DFT results

r2SCAN meta-GGA run on Hf3CN2 (Immm), dilute Ni solute finished: solution energy of Ni relative to its pure element = 1.37 eV, nickel solution energy E_sol at saturation = 1.49 eV, ΔV per Ni atom = 0.0 Å³
r2SCAN+rVV10 run on CrTeCl (P3m1, no. 156) finished: incompressibility = 27 GPa
r2SCAN+rVV10 run on Sn6ScTe8(0001) surface (R-3, no. 148) finished: surface energy σ = 0.18 J m⁻²
r2SCAN meta-GGA run on sulvanite Cu3NbTe4 (P-43m) finished: magnetic moment per atom = 0.00 μ_B/atom
r2SCAN meta-GGA run on In2Ag2Se3S (C2, no. 5) finished: average volume per atom = 27.1 Å^3/atom
DD-r2SCANH with spin-orbit coupling run on ZnLi2SiS4 (I-4, no. 82) finished: computed electronic band gap = 5.23 eV [experimental value: ZnLi2SiS4 (orthorhombic): band gap = 3.9 eV]
r2SCAN+D3 run on Ba2SiTe4(10-1) surface (P2_1/m, no. 11) finished: E_vac − E_VBM (semilocal DFT) = 4.13 eV, electron affinity at the semilocal level = 2.67 eV
r2SCAN meta-GGA run on GaMg (I4_1/a, no. 88) finished: average volume per atom = 19.0 Å^3/atom [experimental value: volume = 19.16 Å³/atom (diffraction)]
HSE06+D3 run on Sn2Te3 (R-3m) finished: computed electronic band gap = 0.00 eV
r2SCAN meta-GGA run on Ni48B15S (Cm, no. 8), spin-restricted finished: average volume per atom = 9.3 Å^3/atom
r2SCAN meta-GGA run on GaAu2Te3 (Cc, no. 9) finished: ρ = 7.81 g/cc, decomposition energy ΔEd (compound minus competing phases) = 54 meV atom⁻¹, cohesion energy = 2.93 eV atom⁻¹, density of states at the Fermi energy = 0.39 per eV per atom
DD-r2SCANH with spin-orbit coupling run on NbLi7O6 (R3, no. 146) finished: computed electronic band gap = 6.85 eV